Simulation summary

When La4Pd3Rh [P-1] is calculated with GGA-PBEsol, the atomic volume is 24.0 Å^3/atom.
When Hf3Mn2Co2 [C2/m] is calculated with SevenNet-0 (machine-learned potential), the atomic volume is 16.0 Å^3/atom.
In the lab, Rh (Fm-3m) shows a volume of 13.75 Å³/atom (diffraction). We ran GGA-PBEsol on Rh [Cmcm] and found that its atomic volume is 13.7 Å^3/atom.
When Mg3HgS3Se [Amm2] is calculated with r²SCAN, the atomic volume is 24.3 Å^3/atom.
When HfZr4Zn [P4/mmm] (under biaxial strain of -1.5% in the (100) plane) is calculated with PET-OMat-S (machine-learned potential), the atomic volume is 21.3 Å^3/atom.
We ran rVV10 on C4H4Cl2 [P-1] (under 3 GPa) and found that its atomic volume is 11.0 Å^3/atom.
We ran PET-OMat-S (machine-learned potential) on RbCrSe2 [R-3m] and found that its atomic volume is 25.3 Å^3/atom.
When Al6Ge5 [R-3c] is calculated with r²SCAN, the atomic volume is 20.0 Å^3/atom.
When C18H10F2N2Te4 [P-1] is calculated with r2SCAN+D3(BJ), the atomic volume is 12.5 Å^3/atom.
When InGaAl3P5 [R3m] (under biaxial strain of +2.4% in the (0001) plane) is calculated with GFN1-xTB (tight binding), the atomic volume is 23.3 Å^3/atom.
When Ge3InO [Cmcm] is calculated with r²SCAN, the atomic volume is 18.8 Å^3/atom.
We ran GGA-PBEsol on Hf2Nb3RuN6 [Amm2] and found that its atomic volume is 10.8 Å^3/atom.
We ran r²SCAN on K2AgAuS2 [Pmmn] and found that its atomic volume is 25.1 Å^3/atom.
We ran r²SCAN on VW3 [Immm] and found that its atomic volume is 15.3 Å^3/atom.
Experiment gives Ni3S4 (Fd-3m) at ambient pressure a volume of 16.05 Å³/atom (diffraction). When trinickel tetrasulfide (Ni3S4) [Fd-3m] (under 4 GPa) is calculated with r²SCAN, the atomic volume is 14.3 Å^3/atom.
Experiment gives C14H8Se2 (P21/c) a volume of 12.07 Å³/atom (298 K, diffraction). When C14H8Se2 [P21/c] is calculated with rVV10, the atomic volume is 11.5 Å^3/atom.